With rSCAN, we obtain for A-site-ordered spinel CuInCr4S8 a largest local spin magnetic moment μ_spin of 3.055 Bohr magnetons. When CuInCr4S8 (F-43m) is measured, the ordered moment is 2.54 μB (A-site ordered spinel (breathing pyrochlore), for Cr, 2 K, powder neutron diffraction).
Calculations on WVS3Se (P3m1, no. 156) (+2% uniaxial deformation along [11-20]) with PBE+D3(BJ) yield a density of states N(E) averaged over approximately E_F ± 0.2 eV of 0.246 states/eV per atom, a spin polarization near E_F of -34.75 %, a largest local spin magnetic moment μ_spin of 0.663 Bohr magnetons, a strain energy E_s of 4.020 meV atom⁻¹ and a uniaxial normal stress (compression negative) of 3.560 GPa.
Calculations on chalcopyrite zinc silicon arsenide (I-42d, no. 122) (-1% (100) biaxial strain) with DFT (PBEsol) yield a lowest zone-center optical phonon frequency (negative if imaginary) of 68.43 cm-1.
Calculations on CdCl2-type cobalt chloride (-0.8% uniaxial deformation along [11-20]) with vdW-DF-cx yield a calculated VBM–CBM gap of 0.00 eV. Experiment gives unstrained CoCl2 (R-3m) an optical gap of 3.35 eV (single crystal, charge-transfer absorption edge).
With r2SCAN meta-GGA, we obtain for HfTi2W3N6 (P3m1, no. 156) a cell volume per atom of 10.2 A^3/atom.
With r2SCAN meta-GGA, we obtain for In3GaP3Sb (Pmm2) (remark: doubtful: it includes the strain energy of another functional's geometry) an E_f of -0.30 eV/atom.
Calculations on ordered Sn0.25Ge0.75 (R3m, no. 160) (+1% uniaxial deformation along [0001]) with GFN1-xTB (tight binding) yield a cell volume per atom of 26.3 A^3/atom.
With rVV10, we obtain for SnTiS2Se2 (P3m1, no. 156) (under biaxial strain of +1% in the (0001) plane, other dimensions fixed) (remark: without LO-TO splitting) a highest phonon wavenumber at q = 0 (without LO–TO splitting) of 312 cm-1.
With r2SCAN meta-GGA, we obtain for ordered Sn2HgSe1.5Te1.5 (P2/m, no. 10) (at p = 4 GPa) a density of states N(E) averaged over approximately E_F ± 0.4 eV of 0.319 states/eV per atom.
With DFT (PBEsol), we obtain for a nanosheet of ZnSn3O4 a calculated minimum direct energy gap of 2.727 eV.
With GW (G0W0 from PBE), we obtain for wurtzite GaN (P63mc) (+3% biaxial strain in the (0001) plane) a calculated VBM–CBM gap of 2.62 eV. When unstrained GaN (wurtzite, P63mc) is measured, the band gap is 3.39 eV (298 K).
With TPSS, we obtain for AlBP2 (P-3m1, no. 164) a density of states N(E) averaged over approximately E_F ± 0.2 eV of 0.281 states/eV per atom.